Calculated properties

We ran PBEsol on KNaGeF6 (F-43m) (-1.5% (001) biaxial strain, out-of-plane dimension fixed) (remark: without LO-TO splitting) and found that its maximum zone-center phonon frequency (no LO-TO splitting) is 609 cm⁻¹.
We ran MACE-MPA-0 (machine-learned potential) on MgPbTi2O6 (I4mm) (remark: without LO-TO splitting) and found that its maximum zone-center phonon frequency (no LO-TO splitting) is 817 cm⁻¹.
When Be4Se3S (P-43m) (-1% equibiaxial strain in (111)) is calculated with GFN1-xTB (tight binding) (remark: without LO-TO splitting), the maximum zone-center phonon frequency (no LO-TO splitting) is 650 cm⁻¹.
We ran MACE-MPA-0 (machine-learned potential) on KLaHfBiO6 (F-43m) (remark: without LO-TO splitting) and found that its maximum zone-center phonon frequency (no LO-TO splitting) is 756 cm⁻¹.
When YAlO3 (yttrium orthoaluminate) (R-3c) (+1.5% equibiaxial strain in (0001)) is calculated with PBEsol (remark: without LO-TO splitting), the maximum zone-center phonon frequency (no LO-TO splitting) is 734 cm⁻¹.
We ran PBE on TiFe (Pm-3m) (+3.6% equibiaxial strain in (001)) (remark: without LO-TO splitting) and found that its maximum zone-center phonon frequency (no LO-TO splitting) is 213 cm⁻¹.
We ran PET-OMAD-S (machine-learned potential) on w-BN (P63mc) (+1.5% biaxial strain in the (0001) plane) (remark: without LO-TO splitting) and found that its maximum zone-center phonon frequency (no LO-TO splitting) is 1099 cm⁻¹. Experiment gives unstrained BN (hexagonal, AA' stacking, P63/mmc) a highest zone-centre phonon of 1367 cm⁻¹ (infrared spectroscopy).
We ran PBEsol on B2 CuPd (Pm-3m) (-1% equibiaxial strain in (001)) (remark: without LO-TO splitting) and found that its maximum zone-center phonon frequency (no LO-TO splitting) is 228 cm⁻¹.
We ran LDA on InGaSb2 (P3m1) (remark: without LO-TO splitting) and found that its maximum zone-center phonon frequency (no LO-TO splitting) is 212 cm⁻¹.
We ran PBEsol on GaAs (P63mc) (on the lattice of GaP) (remark: without LO-TO splitting) and found that its maximum zone-center phonon frequency (no LO-TO splitting) is 304 cm⁻¹. In experiments on GaAs (P63mc), the highest zone-centre phonon is 267 cm⁻¹ (nanostructure, Raman scattering at room temperature).
When a two-dimensional crystal of MoTe2 (molybdenum ditelluride) is calculated with rev-vdW-DF2 (remark: without LO-TO splitting), the maximum zone-center phonon frequency (no LO-TO splitting) is 287 cm⁻¹.
We ran SevenNet-l3i5 (machine-learned potential) on Na6SiO (P-6m2) (remark: without LO-TO splitting) and found that its maximum zone-center phonon frequency (no LO-TO splitting) is 311 cm⁻¹.